Calculated properties

Formula; Symmetry; Case; observed; Method; Remark; Result
Ag2P; Fm-3m; -; -; r²SCAN; -; "DOS near EF (about ±0.4 eV) 0.428 states/eV per atom; max. Γ phonon freq. (computed cell) 247.5 cm^-1"
VRh3; Pm-3m; -; -; PBEsol; -; "DOS near EF (about ±0.2 eV) 0.589 states/eV per atom; average Fermi velocity 4.853 10⁵ m/s; shear modulus (VRH average) 178.5 GPa; E_VRH 443.7 GPa; elastic stiffness constant C11 462.0 GPa; elastic stiffness constant C12 200.5 GPa"
Zr3TiO8; P-43m; -0.8% biaxial strain in the (001) plane; -; TASK; -; theoretical bandgap energy 4.31 eV
Mo3C; Immm; -; -; r²SCAN; -; "DOS near EF (about ±0.2 eV) 0.680 states/eV per atom; average Fermi velocity 4.558 10⁵ m/s; Drude plasma energy ħω_p averaged over directions 5.900 eV; directionally averaged resistivity–mean free path product 7.715 10⁻¹⁶ Ω m²"
Cr3Rb3TeS5; No. 8; -; -; HSE06; -; "max. Γ phonon freq. (computed cell) 334.0 cm^-1; largest local magnetic moment (spin contribution) 3.092 μ_B; energy relative to the composition-weighted average of RbCrS2 and RbCrTe2 in their R3m forms 39.63 meV atom⁻¹"
MoWOF8; Cm; -; -; rVV10; doubtful: the cells may be in different spin or electronic states, so their differences needn't come from the stated change; formation energy from the elements -2.58 eV atom⁻¹
Al6Co4NbTa; No. 139; using the TaNbRh4Al6 cell parameters; -; r²SCAN; -; net magnetic moment μ 0.21 Bohr magnetons per atom
KGdTe2; R-3m; -; volume 35.66 Å³/atom (diffraction); PBEsol; -; atomic volume 34.9 Å^3/atom